DFT results

compound	symmetry	case	method	remark	result	experimental value
AuCuTe<sub>2</sub>	P3m1, No. 156	-	SevenNet-l3i5 (machine-learned potential)	-	lowest optical phonon frequency at Γ (imaginary shown as negative) 18.21 1/cm	-
ordered Cd<sub>0.75</sub>Zn<sub>0.25</sub>O	P-43m, No. 215	+0.5% equibiaxial strain in (110)	DFT-PBEsol	without LO-TO splitting	maximum zone-center phonon frequency (no LO-TO splitting) 490 1/cm	-
Bi<sub>2</sub>GeTe<sub>4</sub>	R-3m, No. 166	-	GFN1-xTB (tight binding)	-	lowest optical phonon frequency at Γ (imaginary shown as negative) -149.5 1/cm	-
CdMgSeTe	I212121	-	PET-MAD-S 1.6+D3(BJ) (machine-learned potential)	-	Hill shear modulus 14.60 GPa; E<sub>Hill</sub> 39.37 GPa; Poisson's ratio (Voigt–Reuss–Hill average) 0.348; longitudinal wave speed c<sub>L</sub> in a polycrystal 3.651 km/s; isotropic aggregate V<sub>S</sub> 1.761 km/s; Debye temperature (elastic) 189.1 K	-
Sn2S3Te	P3m1	on the lattice of Zr2S3Te	DFT-HSE06	-	calculated band gap 0.0 eV	-
AsAu<sub>2</sub>CuTe<sub>4</sub>	I-42m, No. 121	-	MACE-MPA-0 (machine-learned potential)	-	Hill shear modulus 4.63 GPa; E<sub>Hill</sub> 13.40 GPa; C11 45.75 GPa; C12 42.59 GPa; C13 38.36 GPa; C33 47.61 GPa	-
CdAl4P4Te	R3m	+2% uniaxial strain along [11-20], other dimensions held	TASK	-	calculated direct gap E<sub>g</sub>,dir 2.067 eV	-
At<sub>2</sub>Cs<sub>2</sub>K<sub>2</sub>O	I4/mmm, No. 139	-	DFT-HSE06	-	V/N 43 Å³/atom	-
B<sub>2</sub>Mn<sub>2</sub>Si	Cmmm, No. 65	-2.4% equibiaxial strain in (001)	DFT (LDA)	-	density of states within about 0.2 eV of the Fermi energy 0.601 states/eV per atom; energy relative to the unstrained structure 20.94 meV per atom; average in-plane stress (tensile positive) -16.84 GPa	-
ZrNbRe2	P4/mmm	-	TPSS	-	calculated band gap 0.0 eV	-
Pb2ZnO3	Immm	-	DFT-r2SCAN	-	calculated direct gap E<sub>g</sub>,dir 1.104 eV	-
LaPdZnPb2	I-4m2	-	optB88-vdW	-	density of states within about 0.2 eV of the Fermi energy 0.316 states/eV per atom	-
AlN<sub>3</sub>Sc<sub>2</sub>	Immm, No. 71	under uniaxial strain of +1.2% in the [010] direction	DFT-HSE06	-	length of lattice vector a 3.058 Å; b lattice parameter 4.486 Å; lattice parameter c 9.159 Å; mass per unit volume 4.200 g/cm³; mean nearest-neighbor separation 2.122 Å; distance from aluminum to the closest atom in its first coordination shell 2.087 Å	-
InScSe<sub>3</sub>Zn	Cmcm, No. 63	-1% equibiaxial strain in (010)	DFT-PBEsol	doubtful	⟨ε<sub>∞</sub>⟩ 11.44; mean long-wavelength refractive index 3.382	-
ordered Zr<sub>0.5</sub>Ti<sub>0.5</sub>N	Pmma, No. 51	-	DFT-PBEsol	-	bulk resistivity at room temperature 23 uOhm cm	-
CdS<sub>4</sub>Te<sub>2</sub>Zn<sub>5</sub>	Cm, No. 8	-	MACE-MPA-0 (machine-learned potential)	-	formation energy -0.6 eV/atom	-
LiO<sub>4</sub>RbW	I-4, No. 82	-	r2SCAN+D3(BJ)-ATM	-	V/N 18 Å³/atom	-
AgAuBaMg	R3m, No. 160	-	LAK	-	formation energy -0.5 eV/atom	-
CoTi<sub>2</sub>	I4/mcm, No. 140	-	vdW-DF3-opt2	-	density of states within about 0.4 eV of the Fermi energy 1.349 states/eV per atom	-
LaO<sub>8</sub>ScTa<sub>2</sub>	C2, No. 5	-	LAK	doubtful: it includes the strain energy of another functional's geometry	formation energy -3.5 eV/atom	-
wolframite-type MgMoO<sub>4</sub>	-	-	optB86b-vdW	-	calculated band gap 2.5 eV	MgMoO4 (C2/m): band gap = 4.97 eV (single crystal, optical absorption edge)
Sr2CoO2Cl2	I4/mmm	-	PBEsol+SOC	-	calculated band gap 0.0 eV	-
Mg2SiO4	P-3m1	+3% biaxial strain in the (0001) plane, other dimensions held	DFT-r2SCAN	-	mean nearest-neighbor separation 1.788 Å; distance from oxygen to the closest atom in its first coordination shell 1.622 Å; longest O–neighbour distance in the first coordination sphere 1.661 Å	-
AlGa<sub>3</sub>N<sub>3</sub>P	Pm, No. 6	under uniaxial strain of -1.6% in the [100] direction	DFT-HSE06	-	calculated direct gap E<sub>g</sub>,dir 0.831 eV; energy relative to the unstrained structure 3.102 meV per atom; uniaxial tensile stress (negative in compression) -4.725 GPa	-